Simulation summary

compound & symmetry & system & observed & functional & remark & result \\
\hline
monoclinic Te & C2 & - & Te (P3121): volume = 33.94 Å³/atom (diffraction) & optB88-vdW & - & mean atomic volume 34.7 Å³ per atom \\
CuAl8 & - & (100) film, about 8 Å thick ({110} on the underlying cubic axes), with Co for the outermost Al & - & r2SCAN & - & magnetic moment 0.34 μ_B/atom \\
double perovskite Sr2InReO6 & - & - & - & HSE06 & - & maximum local spin moment 1.106 Bohr magnetons \\
orthorhombic Sr2CuO3 & Immm & P dopant on a Cu site, substitution level 1/5 & - & BEEF-vdW & doubtful: it includes the strain energy of another functional's geometry & substitutional energy -1.54 eV \\
rhombohedral Sr2PtNiO6 & R-3 & - & - & PBEsol & - & bulk modulus K 166 GPa \\
monoclinic VSnPtSe6 & Cm & two-dimensional crystal, 1L & - & HSEsol & - & maximum local spin moment 1.326 Bohr magnetons \\
cubic double perovskite Sr2AlNbO6 & - & Ba dopant on a Sr site, substitution level 1/8 & - & PBEsol & - & lattice parameter along the a axis 7.787 angstrom; average distance from the impurity site to the 12 nearest atoms 2.785 angstrom; change in average atomic volume 0.847 % \\
monoclinic Zn2ZrTi3O10 & Cm & - & - & r2SCAN & - & mean atomic volume 12.0 Å³ per atom \\
Cd2HgS3 & P3m1 & (11-20) surface, 8.3 Å film & - & PBEsol+D3(BJ) & - & surface energy γ 0.65 J/m2 \\
ZrCuGa & Pnma & (100) surface, 6.5 Å film & - & HSE06 & - & DOS near EF (about ±0.2 eV) 0.570 states/eV per atom \\
tetragonal ZrPd14Sn & P4/mmm & neutral Pd-site vacancy (site 3 of 5), 32 atoms per supercell & - & PBEsol & - & DOS near EF (about ±0.4 eV) 1.006 states/eV per atom \\
monoclinic ZrICl & C2/m & two-dimensional crystal, 2 layers thick & - & HSE06+D3 & - & ionization energy 4.52 eV \\
hexagonal ZrNbW2N4 & P-6m2 & neutral N-site vacancy (next to 3 W and 3 Zr), 32-atom supercell, elemental reference states & - & PBEsol & - & formation enthalpy 1.77 eV \\
monoclinic PtAg2 & P2/m & (001)-oriented surface, d_slab = 12.3 Å & - & r2SCAN & - & mean distance to the closest neighbouring atom 2.758 angstrom; separation of the film's two opposite outermost atomic planes 11.44 angstrom; shortest interatomic distance d_min 2.731 angstrom \\
monoclinic Tl6SePo2 & C2/m & - & - & PBEsol & - & shortest interatomic distance d_min 2.990 angstrom \\
monoclinic Mo2Re2S7Se & Pm & neutral S-site vacancy (site 1 of 7), 24-atom supercell, elemental reference states & - & rVV10 & - & formation enthalpy 1.63 eV \\